marcasite-type iron diselenide ((100) plane strained biaxially by -2.4%) was studied in DFT-PBEsol, where its volume equals 15.4 Å³ per atom. In the lab, unstrained FeSe2 (Pnnm) shows a volume of 16.48 Å³/atom (50 K, diffraction).
BeCdSSe [P3m1] was studied in MACE-MPA-0 (machine-learned potential), where its volume equals 21.5 Å³ per atom.
hexagonal zinc telluride [P63mc] ((0001) plane strained biaxially by -1.2%) was studied in DFT-PBEsol, where its strain normal to the (0001) plane equals 0.674 %.
Within DFT-PBEsol, Li2SiN2 [I4/mmm] is found to have a mean electron mass of 0.34 electron masses.
Within PBE0@PBE, GaBPSb [P3m1] (+4.5% equibiaxial strain in (0001), other strain components zero) is found to have a theoretical smallest direct gap of 1.477 eV.
Zr2Ag [I4/mmm] ((001) plane strained biaxially by +1.5%) was studied in DFT-PBEsol, where its resistivity at 300 K equals 27.2 μΩ cm.
AgAuSn [I4/mmm] was studied in PET-OMAD-S (machine-learned potential), where its energy of formation equals -0.13 eV per atom.
AlSb (aluminium antimonide) ((001) plane strained biaxially by +3%) was studied in GW (G0W0 from LDA), where its theoretical band gap equals 1.14 eV. In the lab, unstrained AlSb (F-43m) shows a band gap of 1.6 eV (300 K).
Within DFT-PBEsol, cubic gallium(III) nitride is found to have a density of 6.106 g/cm³, a mean distance to the nearest neighbour of 1.948 Å, a lattice constant a of 4.499 Å and a mean distance from the Ga site to its 4 nearest neighbours of 1.948 Å. As measured, it has a density of 6.095 g/cm³ (zincblende) and a = 4.5 Å (zincblende, 298 K).
LaPd2Pb [P4/mmm] was studied in LDA (VWN), where its density of states within about 0.4 eV of the Fermi level equals 0.540 states/eV per atom.
tetragonal palladium monoxide (at 15 gigapascals) was studied in DFT-PBEsol, where its bulk modulus equals 250 GPa.
HgZnP [F-43m] was studied in DFT-PBEsol, where its volume equals 20.0 Å³ per atom.